Co3O5 (space group #15) by HSE06 → electronic band gap at the HSE06 level 1.50 eV
LiCuFe4O8 (space group #160) by HSE06 → electronic band gap at the HSE06 level 1.58 eV
SrCa2Mn6P6 (space group R-3) by HSE06 → electronic band gap at the HSE06 level 0.79 eV
Tl2CoPdF6 (space group #123) by HSE06 → electronic band gap at the HSE06 level 3.34 eV
Li2AgF4 (space group #139) by HSE06 → electronic band gap at the HSE06 level 2.03 eV
BaEuAl4O8 (space group #162) by HSE06 → electronic band gap at the HSE06 level 2.21 eV
V3O2F4 (space group #92) by HSE06 → electronic band gap at the HSE06 level 0.59 eV
Ba3Co3O8 (space group #164) by HSE06 → electronic band gap at the HSE06 level 2.27 eV
KV2F6 (space group #123) by HSE06 → electronic band gap at the HSE06 level 0.47 eV
Li2FeO3 (space group #5) by HSE06 → electronic band gap at the HSE06 level 2.15 eV
Li4Fe3VO8 (space group R-3m) by HSE06 → electronic band gap at the HSE06 level 1.50 eV
MnUO4 (space group Imma) by HSE06 → electronic band gap at the HSE06 level 1.96 eV
triiron tetraoxide (space group #141) by HSE06 → electronic band gap at the HSE06 level 0.65 eV
KUOsO6 (space group #216) by HSE06 → electronic band gap at the HSE06 level 1.19 eV
nickel manganite (space group #74) by HSE06 → electronic band gap at the HSE06 level 1.35 eV
Na2NiFeO4 (space group #10) by HSE06 → electronic band gap at the HSE06 level 0.98 eV
AgTaS3 (space group #63) by HSE06 → electronic band gap at the HSE06 level 0.39 eV
TlMoCl6 (space group #146) by HSE06 → electronic band gap at the HSE06 level 2.02 eV
RuReO6 (space group #148) by HSE06 → electronic band gap at the HSE06 level 0.00 eV
epsilon-diiron trioxide by HSE06 → electronic band gap at the HSE06 level 3.23 eV; vs measured: Fe2O3 (Pna21): band gap = 2.1 eV (film, Tauc plot)
manganese metatitanate (space group #161) by HSE06 → electronic band gap at the HSE06 level 3.15 eV